Calculated properties

the lithium titanium oxide Li₄TiO₄ (P4̄2₁c) was studied in HSE06, where its computed minimum direct band gap equals 6.49 eV.
WCoCuTlO₆ (P1̄) was studied in r2SCAN+U, where its computed minimum direct band gap equals 1.41 eV.
Within HSE06, Cu₃PSe₃S (Pmn2₁) is found to have a computed minimum direct band gap of 1.43 eV.
Within r2SCANh, TiLi₂TeO₆ (R3) is found to have a computed minimum direct band gap of 4.30 eV, a calculated density of 4.86 g/cc and an energy relative to competing phases of 7 meV atom⁻¹. When TiLi2TeO6 (Pnn2) is measured, the band gap is 3.67 eV.
TlMgVO4 (P31c) was studied in HSE06, where its computed minimum direct band gap equals 4.84 eV.
TaI3Br2 (P-1) was studied in HSE06, where its computed minimum direct band gap equals 2.06 eV.
Within HSE06, Mg₂OF₂ (P3̄m1) is found to have a computed minimum direct band gap of 7.07 eV.
Within HSE06, the zirconium chloride ZrCl₃ (C2/m) is found to have a computed minimum direct band gap of 1.48 eV.
Within r2SCANh, Ge2ON2 (Cmc21) is found to have a computed minimum direct band gap of 4.42 eV, a calculated density of 4.58 g/cc and an energy relative to competing phases of 4 meV atom⁻¹.
Within GGA-PBE, NaMnCrF6 (P42nm) is found to have a computed minimum direct band gap of 2.09 eV.
the strontium scandium fluoride SrSc₂F₈ (C2/m) was studied in HSE06, where its computed minimum direct band gap equals 8.19 eV.
Within HSE06, the lithium gallium hydride LiGaH₄ (I4₁/a) is found to have a computed minimum direct band gap of 4.88 eV.